Calculated properties

r²SCAN+rVV10 predicts that YInTe2 (space group R-3m) has a bulk modulus B_0 of 34 GPa.
r²SCAN+rVV10 predicts that the (110) HgCd2 surface (space group I4/mmm) has a workfunction of 3.99 eV.
r²SCANh predicts that Hf2(CN2)F6 (space group P4_2/mcm) has a theoretical minimum direct band gap of 3.92 eV, a theoretical band gap with SOC of 3.90 eV, a theoretical density of 4.94 g/cm^3 and a decomposition energy (negative if stable) of 112 meV atom⁻¹.
r²SCAN predicts that Mg2Cu3Zn (space group P4_332) has an average volume per atom of 14.4 Å³ per atom.
phonons alone in PBEsol, at 300 K, with spin-orbit coupling predicts that RbY4BiTe4 (space group R3m) has an electron-phonon resistivity at 300 K (SOC included) of 60.14 μΩ·cm and a conduction-electron mean free path at 300 K with spin-orbit effects included of 5.2 nm.
r²SCANh predicts that Sn3GeS4 (space group R3) has a theoretical E_gap of 2.09 eV. In experiments on Ge0.25Sn0.75S (Pnma), the band gap is 1.27 eV (nanostructure, diffuse reflectance).
r²SCAN+rVV10 gives BaBe2As2 (space group I4/mmm) a modulus of elasticity in shear of 44 GPa and an E of 108 GPa.
r²SCAN predicts that CdZnGa3As3S2 (space group Cmc2_1) has a modulus of elasticity in shear of 36 GPa and an E of 92 GPa.
GGA-PBEsol predicts that the (11-20) surface of Y2Cu3Zn8Ga6 (space group R-3m) has a surface energy per unit area of 1.07 J m⁻².
GGA-PBEsol gives PaGe (space group Fm-3m) a modulus of elasticity in shear of 51 GPa and an E of 134 GPa.
r²SCAN gives Rb2CuNbTe4 (space group Fddd) an electronic part of the relative permittivity at the r²SCAN level of 6.48.
Boltzmann transport at a constant relaxation time (r²SCAN's bands fitted to HSE06's, with spin-orbit coupling) gives K2BiVO6 (space group Pnma) (temperature: 900, bands: hse06, doping: 19) a Seebeck coefficient at 900 K and a hole concentration of 10¹⁹ cm⁻³ in the constant relaxation time approximation of 644 μV/K, a conductivity effective mass m*_c for 10¹⁹ cm⁻³ p-type doping at 900 K of 101.97 m_0, a N_v*K* (p-type, 10¹⁹ cm⁻³, 900 K) of 0.0, a maximum p-type power factor at 900 K (τ = 10 fs) of 1.6 μW/(cm K²), a p-type PF_max (best axis, 900 K, τ = 10 fs) of 2.0 μW/(cm K²) and a p-type power factor anisotropy at 900 K (best-axis peak over worst-axis value at the same doping) of 1.9.
DFT-LDA gives the (001) Ba3P surface (space group C2/m) a workfunction of 2.73 eV.
r²SCAN predicts that the (010) MnFe6Co2 surface (space group C2/m) has a surface energy per unit area of 2.43 J m⁻².
AMSET without the carriers' screening of phonons (r²SCAN's bands fitted to HSE06's, with spin-orbit coupling) predicts that InRh3S6 (space group I4_1/amd) (temperature: 900, bands: hse06, carriers: holes, doping: 19) has a Seebeck coefficient calculated with AMSET at 900 K and a hole concentration of 10¹⁹ cm⁻³ of 556 μV/K, a peak thermoelectric power factor (PF) for holes calculated with AMSET at 900 K of 8.0 μW/(cm K²), a p-type PF_max (AMSET, best axis, 900 K) of 9.2 μW/(cm K²), a best-to-worst-axis S²σ ratio at 900 K from AMSET, at the hole concentration that maximises the best-axis S²σ of 1.6 and a maximum p-type thermoelectric figure of merit at 900 K (assumed κ_L) of 0.58.
the bands' velocities (r²SCAN, with PBEsol's spin-orbit correction) predicts that HfSiTe (space group I4/mmm) (spin-orbit: if heavy) has an ω_p (r2SCAN + SOC correction, if any) of 2.88 eV.